First-principles data

[HSE06+D3(BJ)] Hf2SnSSe5 (space group P3m1), ε = +2.4% along [11-20], all other strain components zero (remark: without LO-TO splitting): ω_max(Γ) = 306 cm^-1
[PBEsol] MgSc2In (space group P4/mmm): Debye temperature from elastic constants = 351.8 K
[PET-MAD-S 1.6 (machine-learned potential)] BaMgSeS (space group Pmm2): volume = 27.2 Å3/atom
[LDA] CaCu2Se2 (space group P-3m1): softest optical mode frequency at q = 0 (negative if unstable) = 51.31 cm^-1
[MS-PBEl] W4Ru (space group I4/m): DOS within ~0.2 eV of EF = 0.824 states/eV per atom
[MACE-MPA-0+D3(BJ) (machine-learned potential)] Ba2TaNbO7 (space group Cm): Debye temperature from elastic constants = 235.9 K
[BEEF-vdW] Au2AgZn (space group R-3m): DOS within ~0.2 eV of EF = 0.294 states/eV per atom, Fermi velocity averaged over the Fermi surface = 11.02 10⁵ m/s
[AM05] rock-salt cadmium monosulfide (space group Fm-3m), ε_biax = +1% in the (001) plane (remark: doubtful: the gap is so narrow that the bands may be crossed or inverted): computed smallest direct gap = 1.780 eV [measured: unstrained CdS (greenockite, P63mc): band gap = 2.4 eV]
[CHGNet 0.3.0 (machine-learned potential)] TeSe3O12 (space group P2), sheared by +3% between the [001] and [010] axes: energy relative to the unstrained structure = 1.215 meV per atom, shearing stress (τ) = 1.176 GPa
[PBEsol] Na2SnGeI6 (space group R3): ΔEf = -0.91 eV per atom
[r2SCAN] Ta3Mo5 (space group Im-3m), in the V3Mo5 lattice: intrinsic resistivity at 300 K = 3.2 μΩ cm
[PET-OMAD-S (machine-learned potential)] Sc2RuPt (space group P4/mmm), ε_biax = +2% in the (100) plane (remark: without LO-TO splitting): ω_max(Γ) = 318 cm^-1
[HISS] CaScNi2Ga2 (space group P-3m1): volume = 18.0 Å3/atom
[PET-OMAD-S+D3(BJ) (machine-learned potential)] In3GaAl2As6 (space group P-4m2): bulk elastic modulus = 64 GPa
[r²SCAN+D3(BJ)] beta-HfNBr (space group R-3m): volume = 18.3 Å3/atom [measured: HfNBr (Pmmn): volume = 21.12 Å³/atom (diffraction)]
[PET-MAD-S 1.6 (machine-learned potential)] PbGe3Si (space group Imm2), under uniaxial strain of -3% in the [010] direction: softest optical mode frequency at q = 0 (negative if unstable) = 31.65 cm^-1
[HSE06] Ba2Li3Al (space group Cm), in the Ba2Zn3Al lattice: computed band-gap energy = 0.00 eV
[HSE06] germanium carbide (space group R3m): computed smallest direct gap = 4.275 eV
[mBEEF] wakefieldite (yttrium vanadate): volume = 13.4 Å3/atom [measured: volume = 13.28 Å³/atom (diffraction)]
[PBE0] CsNa2CeCl6 (space group R3): highest spin magnetic moment among all atomic sites = 0.981 μB
[HSE06] HgZnTe2 (space group P3m1): volume = 32.2 Å3/atom
[HSE06] In3AlPAs3 (space group Pmm2), under an applied pressure of 4 GPa: first-shell P bond distance (max.) = 2.527 Å, ΔV/V = -5.292 %
[rev-vdW-DF2] C49 titanium disilicide (space group Cmcm): DOS within ~0.2 eV of EF = 0.268 states/eV per atom
[HSE12s+SOC] TiW2C2 (space group Immm): volume = 11.5 Å3/atom